Computed values

PET-OMAD-S (machine-learned potential) run on Cu₃PS₄ (space group I-42m) finished: bulk modulus K = 93 GPa
MS2 run on InAl₂AsP₂ (space group P3m1) finished: hole effective mass m_h* harmonically averaged over directions = 0.302 m_e
DFT-HSE06 run on CaB₂ZrS₃O₃ (space group P1) (remark: without LO-TO splitting) finished: highest Γ-point phonon frequency = 1290 1/cm
MACE-MPA-0 (machine-learned potential) run on RuIr₃ (space group Fmmm) finished: volume = 14 Å^3/atom
DFT-r2SCAN run on Pb₂Cd₂SSe₃ (space group R3m) finished: mass density = 7.446 g/cm^3, ⟨d_NN⟩ = 2.903 Å, lattice parameter along the a axis = 4.145 Å, length of lattice vector c = 40.84 Å, Pb-site bond length averaged over the 6 nearest neighbours = 3.030 Å
DFT-r2SCAN run on In₃GaPSb₃ (space group Pm) finished: formation enthalpy = -0.2 eV atom⁻¹
DFT-HSE06 run on Cs₃RbPd₂TeSe₃ (space group P1) (remark: doubtful: it includes the strain energy of another functional's geometry) finished: mixing energy relative to Cs₃RbPd₂Te₄ and Cs₃RbPd₂Se₄ in the C2 structure = 8.518 meV atom⁻¹
DFT-PBEsol run on Mn (space group R-3m) finished: volume = 10 Å^3/atom; vs expt.: Mn (I-43m): volume 12.21 Å³/atom (298 K, diffraction)
DFT-HSE06 run on Sc2S2Te (space group Immm), +4.5% biaxial strain in the (100) plane finished: calculated lowest direct band-gap energy E_dir = 2.064 eV
DFT-HSE06 run on Y₃Cu₂PdIn₃ (space group P-62m) finished: formation enthalpy = -0.7 eV atom⁻¹
DFT-r2SCAN run on IrAl₄ (space group R-3m) finished: mass density = 6.528 g/cm^3, ⟨d_NN⟩ = 2.673 Å, lattice parameter along the a axis = 2.852 Å, length of lattice vector c = 32.52 Å, Ir-site bond length averaged over the 6 nearest neighbours = 2.575 Å
PET-MAD-S 1.6 (machine-learned potential) run on In₄NP₂As (space group R3m) (remark: without LO-TO splitting) finished: highest Γ-point phonon frequency = 518 1/cm
DD-r2SCANH run on Rb2SeCl4IBr (space group I4mm), +0.75% shear strain between [100] and [001] finished: calculated lowest direct band-gap energy E_dir = 3.566 eV
DFT-r2SCAN run on L10 MnPd (space group P4/mmm), +2% uniaxial strain along [001] finished: average transverse strain = -0.867 %
DFT-PBEsol run on Ta₃Hg (space group Pm-3n) finished: lattice parameter along the a axis = 5.233 Å, mass density = 17.23 g/cm^3, ⟨d_NN⟩ = 2.694 Å
r2SCANh run on Ca₂AuBi (space group Fm-3m), -0.75% biaxial strain in the (001) plane finished: volume = 27 Å^3/atom
DFT-PBEsol run on Sn2CdS2Se (space group P3m1) (remark: without LO-TO splitting) finished: highest Γ-point phonon frequency = 223 1/cm
HSE12s run on WPt (space group P-1) finished: electronic density of states near the Fermi level (within about 0.4 eV) = 0.458 states/eV per atom
DFT-r2SCAN run on Al₅P₂As₃ (space group I-4m2), +2% biaxial strain in the (110) plane (remark: without LO-TO splitting) finished: highest Γ-point phonon frequency = 444 1/cm
MACE-MPA-0 (machine-learned potential) run on Pb₂Zn₂S₃Te (space group Pm) finished: frequency of the lowest Γ-point optical mode (negative values denote imaginary frequencies) = 34.35 1/cm
PBEsol+D3(BJ) run on wurtzite-kesterite Ag₂ZnSnS₄ finished: volume = 22 Å^3/atom
PBEsol+SOC run on zinc-blende InP (space group F-43m), +2.4% uniaxial strain along [110] finished: calculated lowest direct band-gap energy E_dir = 0.342 eV; vs expt.: unstrained InP (sphalerite, F-43m): band gap 1.35 eV (at Γ)
EAM (force field) run on W₇Ag (space group C2/m) finished: frequency of the lowest Γ-point optical mode (negative values denote imaginary frequencies) = 111.8 1/cm
HISS run on HfNbCS (space group P-6m2) finished: electronic density of states near the Fermi level (within about 0.2 eV) = 0.268 states/eV per atom
DFT-PBEsol run on 2H-GaP, +1.2% biaxial strain in the (10-10) plane finished: calculated E_g = 1.2 eV; vs expt.: GaP (wurtzite, P63mc): band gap 2.13 eV (nanostructure, 4 K)
AM05 run on AuB (space group P4/nmm) finished: electronic density of states near the Fermi level (within about 0.2 eV) = 0.316 states/eV per atom, Fermi velocity averaged over the Fermi surface = 6.100 10⁵ m/s
DFT-r2SCAN run on RuRh₃Ga₄ (space group P4/mmm) finished: formation enthalpy = -0.7 eV atom⁻¹
RS-DDH run on KBrF₆ (space group R-3), on the lattice of KClF6 finished: calculated lowest direct band-gap energy E_dir = 6.971 eV
DFT-PBEsol run on SrCa2As2P (space group Amm2) finished: polycrystalline longitudinal sound velocity = 4.931 km/s, transverse wave speed c_T in a polycrystalline solid = 2.839 km/s, elastic Debye temperature θ_D = 316.1 K
r2SCAN-L run on BaInAlGe₂ (space group P3m1) finished: volume = 27 Å^3/atom
SevenNet-l3i5 (machine-learned potential) run on Ta2NbW5 (space group P-4m2) finished: volume = 17 Å^3/atom
TM run on Ti₅Rh₃ (space group Im-3m) finished: electronic density of states near the Fermi level (within about 0.2 eV) = 1.172 states/eV per atom